DFT results

CsCl-type LuHg | GGA-PBEsol (remark: without LO-TO splitting) | top zone-centre optical mode: 87 1/cm
ZnSiN2 [P3m1], +0.5% uniaxial strain along [0001] | PET-OMAD-S (machine-learned potential) | min. optical phonon freq. at Γ (imag. as negative): 167.7 1/cm
Al2PAs [P3m1], +3.6% biaxial strain in the (0001) plane | DFT-LDA | cell volume per atom: 22.3 Å³/atom
NiAs-type CrSb [P63/mmc], no spin | r2SCAN meta-GGA | cell volume per atom: 18.3 Å³/atom; vs expt.: CrSb (P63/mmc): volume 19.88 Å³/atom (diffraction)
Pb3MgNb2O9 [P-3m1] | r2SCAN meta-GGA | cell volume per atom: 13.1 Å³/atom
inverse Heusler Mn2CoAl [F-43m], +2.4% biaxial strain in the (001) plane | GGA-PBEsol (remark: doubtful) | maximum site-projected spin moment: 2.524 μ_B | energy difference ΔE with respect to the unstrained lattice: 11.19 meV/atom | average in-plane normal stress (+ tensile, − compressive): 6.610 GPa
ordered NaMg0.5Cd0.5 [P63/mmc], +3% [1-100] uniaxial strain | MACE-MPA-0 (machine-learned potential) (remark: without LO-TO splitting) | top zone-centre optical mode: 185 1/cm
AlTaO4 [Cmc21] | r2SCAN meta-GGA | d_max from Al to its first coordination shell: 1.925 Å
ScGe2SbSe5 [P3m1] | rev-vdW-DF2 | crystallographic density D_x: 5.407 g/cm3 | avg. NN distance r_NN: 2.745 Å | lattice parameter a: 3.961 Å | lattice parameter c: 15.98 Å | Se-site bond distance averaged over the first neighbor shell: 2.826 Å
TaSe2, atomically thin sheet | PET-OMat-S (machine-learned potential) | min. optical phonon freq. at Γ (imag. as negative): 135.1 1/cm
B2 TiCu, P4/mmm symmetry prior to optimization | GGA-PBEsol (remark: doubtful: it includes the strain energy of another functional's geometry) | formation energy from the elements: -0.02 eV/atom; vs expt.: TiCu (P4/nmm): formation enthalpy -22.25 kJ/mol (calorimetry)
HfSSe [P21/m], -0.8% uniaxial strain along [001] | DFT-LDA | energy difference ΔE with respect to the unstrained lattice: 0.727 meV/atom | uniaxial stress (tension positive): -1.040 GPa
InNaO [P4/mmm], ε_biax = -1.2% in the (001) plane | DFT-LDA | cell volume per atom: 15.5 Å³/atom
InGaBiCl [P3m1] | PET-OMAD-S (machine-learned potential) (remark: doubtful: it includes the strain energy of another functional's geometry) | formation energy from the elements: -0.20 eV/atom
ScBi2RuO6 [R3] | SevenNet-0 (machine-learned potential) | C44: 43.06 GPa | Poisson's ratio (Hill): 0.323 | longitudinal sound velocity v_l (polycrystalline): 4.069 km s⁻¹ | transverse elastic wave velocity in the polycrystal: 2.080 km s⁻¹ | θ_D from elastic constants: 292.2 K
Ga3AsSb2 [P3m1] | MS2 (remark: doubtful) | electronic DOS in a window of about ±0.2 eV centered on the Fermi energy: 0.020 states/eV per atom